First-principles data

We ran PBEsol+DMFT on a TlFeBr3(010) slab (Pnma) (3.8 Å film) and found that its largest lasting moment of a d shell in the paramagnet is 3.835 μB and its largest instantaneous moment of a d shell is 3.858 μB.

When CuInS2 (I-42d) is measured, the electron mass is 0.16 m_e. We ran SOGGA on CuInS2 (Pnma) and found that its mean electron effective mass is 0.08 m_e.

When Nb4AgAu3In4 (Imm2) is calculated with DFT-r2SCAN, the density of states within about 0.4 eV of the Fermi level is 0.827 states/eV per atom and the energy of mixing from NbAuIn and NbAgIn in the P63/mmc structure is 0.255 meV/atom.

We ran DFT-HSE06 on a neutral V_Ba center in BaScB2O6 (R-3) (40-atom cell, from the pure elements) (remark: doubtful: it includes the strain energy of another functional's geometry) and found that its formation energy is 11.82 eV.

We ran MACE-MPA-0 (machine-learned potential) on a neutral Pd_Ga center (next to 3 Ga and 2 Pd) in BaPdGa6 (P4/mmm) (32-atom cell, from the pure elements) and found that its formation energy is 0.02 eV.

When a (0001) film of MoRu2 (about 13 Å thick) is calculated with DFT (LDA), the work function is 4.97 eV.

We ran MS0 on a neutral V_S center (site 4 of 5) in a sheet of Mo3S5Te (27-atom cell, from the pure elements) (remark: doubtful: it includes the strain energy of another functional's geometry) and found that its formation energy is 2.61 eV.

When a neutral H interstitial in CuO (I4/m) (32-atom cell, O-rich) is calculated with SevenNet-l3i5 (machine-learned potential), the formation energy is -0.21 eV.

When the (11-20) surface of Zn4SSe2Te (R3m) (4.0 Å film) is calculated with vdW-DF3-opt2, the electron affinity is 3.58 eV.

We ran DFT (LDA) on a neutral V_Se center (site 4 of 5) in Ti2Sn2SSe7 (P1) (36-atom cell, from the pure elements) (remark: doubtful: it includes the strain energy of another functional's geometry) and found that its formation energy is 0.57 eV.

We ran DFT-PBEsol on Fe substituting for Ni (site 2 of 2) in Sc4CoNi3 (P4/mmm) (1 in 12) and found that its lattice constant a is 3.093 Å, its lattice constant c is 12.54 Å, its mean distance from the doped site to its 8 nearest neighbours is 2.678 Å and its change in volume per atom is -0.363 %.

When an AgGaS2(010) slab (Pna21) (11.9 Å film) is calculated with DFT-r2SCAN, the surface energy is 0.42 J/m2.

We ran DFT-HSE06 on a CrWCN(11-20) slab (P3m1) (7.0 Å film) and found that its calculated band gap is 0.00 eV.

We ran DFT-PBEsol on a neutral V_Fe center in EuFe2P2 (I4/mmm) (25-atom cell) and found that its mean outward shift of the defect site's first shell of neighbours is -0.121 Å and its largest shift of a host atom is 0.139 Å.

When Zr2Fe2In (P4/mbm) is calculated with HISS (remark: doubtful: the cells may be in different spin or electronic states, so their differences needn't come from the stated change), the density of states within about 0.4 eV of the Fermi level is 0.355 states/eV per atom, the spin polarisation near the Fermi level is -6.05 % and the largest spin moment on one atom is 3.215 μB.

We ran DFT-PBEsol on a Li_Pt center in L10 NiPt (1 in 16) and found that its substitution energy is -0.16 eV.

We ran DFT-PBEsol on a Ti3Ru2Pt(110) slab (P4/mmm) (8.8 Å film) and found that its work function is 4.44 eV.

We ran vdW-DF2 on a Br_Se center (next to 1 Cd, 2 Pb and 3 Sn) in PbCdSn2Se4 (P2/m) (1 in 16) (remark: doubtful: it includes the strain energy of another functional's geometry) and found that its substitution energy is -0.85 eV.

We ran DFT-r2SCAN on CoRu3Ni4Si4 (Pm) and found that its transverse speed of sound in a polycrystal is 3.344 km/s and its elastic Debye temperature is 493.6 K.

When a SrLaTeSe(11-20) slab (R3m) (6.6 Å film) is calculated with DFT-r2SCAN, the density of states within about 0.2 eV of the Fermi level is 0.472 states/eV per atom.

When a MgCd3STe3(11-20) slab (R3m) (6.7 Å film) is calculated with HISS, the ionization energy is 6.27 eV.

We ran MGGAC on a WPt2Ni(100) slab (I4/mmm) (3.8 Å film) and found that its density of states within about 0.2 eV of the Fermi level is 1.239 states/eV per atom.

We ran DFT-PBEsol on a Nb_Sn center in CdZnSnSe4 (I-4) (1 in 5) (remark: doubtful: the moment doesn't fit the electron count, so bands are partly filled on this k-mesh) and found that its net spin moment of the cell is 0.750 μB and its largest spin moment on one atom is 0.394 μB.

When AgSeO3 (P21/m) is calculated with DFT (LDA), the density of states within about 0.2 eV of the Fermi level is 0.709 states/eV per atom.

We ran LDA+SOC on a HfAuAl(11-20) slab (P-6m2) (4.4 Å film) and found that its density of states within about 0.2 eV of the Fermi level is 0.968 states/eV per atom.

When a Nb_Pd center in B2 PdAl (Pm-3m) (1 in 16) is calculated with optB86b-vdW, the density of states within about 0.4 eV of the Fermi level is 0.363 states/eV per atom.

When a Ti_Mo center in TaVMoRu (P4mm) (1 in 8) is calculated with DFT-r2SCAN, the density of states within about 0.4 eV of the Fermi level is 0.591 states/eV per atom.

When a P_N center in Mo2AlN (P63/mmc) (25% P) is calculated with WC, the density of states within about 0.4 eV of the Fermi level is 0.658 states/eV per atom.

We ran DFT-HSE06 on a neutral F interstitial in ZrSSe (Pnma) (24-atom cell) and found that its calculated gap between filled and empty levels is 0.000 eV.

We ran DFT-r2SCAN on a Cd_Al center (site 6 of 6) in Al2O3 (Pm) (1 in 12) and found that its lattice constant a is 7.424 Å, its lattice constant b is 3.126 Å, its lattice constant c is 7.521 Å, its mean distance from the doped site to its 6 nearest neighbours is 2.179 Å and its change in volume per atom is 4.960 %.

When IrNi5 (Amm2) is calculated with PET-OMat-S (machine-learned potential), the volume is 11.6 Å³/atom.

When HfMoSi (Pnma) is calculated with DFT-r2SCAN, the lattice constant a is 6.935 Å, the lattice constant b is 3.482 Å, the lattice constant c is 8.174 Å, the density is 10.18 g/cm³, the mean distance to the nearest neighbour is 2.578 Å and the mean distance from Hf to its 9 nearest neighbours is 2.876 Å.